DFT-LDA predicts that FeSi-type GeRu has a volume of 13.8 Å³ per atom. DFT-LDA predicts that ordered NiSi₀.₂₅Ge₀.₇₅ (Pmn2₁) has a ΔHf of -0.43 eV/atom. CHGNet 0.3.0 (machine-learned potential) predicts that niobium arsenide (I4₁md) (at the lattice parameters of NbP) has an elastic stiffness coefficient c44 of 51.39 GPa, a ν (Hill average) of 0.421, a polycrystalline P-wave velocity of 6.387 km s⁻¹, a speed of sound (shear waves, polycrystal) of 2.359 km s⁻¹ and a θD from elastic constants of 315.3 K. In the lab, unstrained NbAs (Weyl semimetal phase, I41md) shows a Debye temperature of 450 K (single crystal, calorimetric, thermal relaxation calorimetry). GGA-PBE predicts that Be₂CCaS (P3m1) (under biaxial strain of +3.6% in the (0001) plane) has a relative change in the (0001) interplanar spacing of -1.423 %. MACE-MPA-0 (machine-learned potential) predicts that hexagonal hafnium diboride has a volume of 10.0 Å³ per atom. As measured, it has a volume of 9.90 Å³/atom (diffraction). PBE0 gives HfO₆Ti₂ (C222) a theoretical minimum direct band gap of 6.174 eV. GGA-PBEsol predicts that LaNaO₆Zr₂ (Fm3̄m) (remark: doubtful: it includes the strain energy of another functional's geometry) has a ΔHf of -3.19 eV/atom. HSE gives ordered CdSe₀.₅Te₀.₅ (R3m) a theoretical band gap of 1.10 eV.